DFT results

With r²SCAN+rVV10, we obtain for CdI₂ (R-3m, rhombohedral) an atomic volume of 35.9 Å³ per atom. Measurements on CdI2 (P3m1) find a volume of 35.48 Å³/atom (diffraction).
With r²SCAN+rVV10, we obtain for Gd₂TeS₂ (P-3m1, trigonal) an atomic volume of 26.9 Å³ per atom.
With r²SCAN, we obtain for ordered ScHf₁.₅Zr₀.₅ (C2/c, monoclinic) an atomic volume of 23.1 Å³ per atom.
Calculations on CaSiF₆ (R-3, rhombohedral) with r²SCAN yield an atomic volume of 13.5 Å³ per atom.
Calculations on SrMg₂GaSi (I4mm, tetragonal) with r²SCAN yield an atomic volume of 23.2 Å³ per atom.
With r²SCAN+U+rVV10, we obtain for Rb2WI2Br4 (I4/mmm) an atomic volume of 35.1 Å³ per atom.
With r²SCAN, we obtain for SmPd₂Si₂ (I4/mmm, tetragonal) an atomic volume of 17.4 Å³ per atom.
With r²SCAN+rVV10, we obtain for CsAgCmSe₃ (Cmcm, orthorhombic) an atomic volume of 30.2 Å³ per atom.